{"formula": "Nb3Se2", "sg": "I4/mmm", "xc": "r²SCAN+rVV10", "bulk modulus [GPa]": 76}
{"formula": "Ga3Zn", "sg": "Pm-3m", "xc": "r2SCAN", "bulk modulus [GPa]": 65}
{"formula": "Ti3TaC4", "sg": "Pm-3m", "xc": "r2SCAN", "bulk modulus [GPa]": 286}
{"formula": "Ag2CdSn3Se8", "sg": "R-3m", "xc": "r²SCAN+rVV10", "bulk modulus [GPa]": 60}
{"formula": "HfMg2Sc2", "sg": "P6_3/mmc", "xc": "r2SCAN", "bulk modulus [GPa]": 56}
{"formula": "MnBF5", "sg": "Pnma", "xc": "r²SCAN+U", "bulk modulus [GPa]": 25}
{"formula": "Nb2SrRb2O7", "sg": "I4/mmm", "xc": "r2SCAN", "bulk modulus [GPa]": 93}
{"formula": "BiCsSiS4", "sg": "P2_1/c", "xc": "r2SCAN", "bulk modulus [GPa]": 17}
{"formula": "Al4HfC4", "sg": "P-3m1", "xc": "LDA", "bulk modulus [GPa]": 193}
{"formula": "CaV2O10P2", "sg": "Fdd2", "xc": "r²SCAN+U", "bulk modulus [GPa]": 124}
{"formula": "ZrHf3O", "sg": "R-3", "xc": "r2SCAN", "bulk modulus [GPa]": 141}
{"formula": "Zr4YN4", "sg": "C2/m", "xc": "r2SCAN", "bulk modulus [GPa]": 199}
{"formula": "SnCa2O4", "sg": "Pbam", "experiment": "bulk modulus = 125 GPa (orthorhombic Pb2PtO4-type, 300 K, high-pressure synchrotron powder XRD)", "xc": "r²SCAN+rVV10", "bulk modulus [GPa]": 136}
{"formula": "Al10Rh3Co", "sg": "P6_3/mmc", "xc": "r2SCAN", "bulk modulus [GPa]": 143}
{"formula": "HfBi3Ge6O18", "sg": "P1", "xc": "r2SCAN", "bulk modulus [GPa]": 54}
{"formula": "CrBF5", "sg": "C2/c", "xc": "r²SCAN+U", "bulk modulus [GPa]": 13}
{"formula": "HfZnAl", "sg": "Cmmm", "xc": "r2SCAN", "bulk modulus [GPa]": 113}
{"formula": "GaZnMn6N2", "sg": "Fm-3m", "xc": "r2SCAN", "bulk modulus [GPa]": 120}
{"formula": "TiScSb", "sg": "P4/nmm", "xc": "r²SCAN+rVV10", "bulk modulus [GPa]": 98}
{"formula": "NASICON-type PbTi4P6O24", "xc": "r²SCAN+rVV10", "bulk modulus [GPa]": 67}
{"formula": "AlIn2As3", "sg": "I-4m2", "xc": "r²SCAN+rVV10", "bulk modulus [GPa]": 66}
{"formula": "K3Ni2O4", "sg": "Cmcm", "xc": "r²SCAN+U+rVV10", "bulk modulus [GPa]": 52}
{"formula": "ScBaO3", "sg": "Pm-3m", "xc": "r²SCAN+rVV10", "bulk modulus [GPa]": 131}
{"formula": "Ni4Fe", "sg": "I4/m", "xc": "r2SCAN", "bulk modulus [GPa]": 211}
{"formula": "Sn2Pt3Sb", "sg": "Cmcm", "xc": "r2SCAN", "bulk modulus [GPa]": 143}
{"formula": "EuMg2Ag", "sg": "Cmcm", "xc": "r2SCAN", "bulk modulus [GPa]": 38}
{"formula": "ZnAg2SiO4", "sg": "Pc", "xc": "r2SCAN", "bulk modulus [GPa]": 113}
{"formula": "Ga2Co3Mn3", "sg": "Pmmm", "xc": "r2SCAN", "bulk modulus [GPa]": 104}
{"formula": "Ti3Ba3O8", "sg": "C2/m", "xc": "r2SCAN", "bulk modulus [GPa]": 145}
{"formula": "ordered SrHf0.75Ti0.25O3", "sg": "P-1", "xc": "r2SCAN", "bulk modulus [GPa]": 170}
{"formula": "VCu3Se4", "sg": "P-43m", "xc": "PBEsol", "bulk modulus [GPa]": 41}
{"formula": "La2SbBr2", "sg": "R-3m", "xc": "r²SCAN+rVV10", "bulk modulus [GPa]": 26}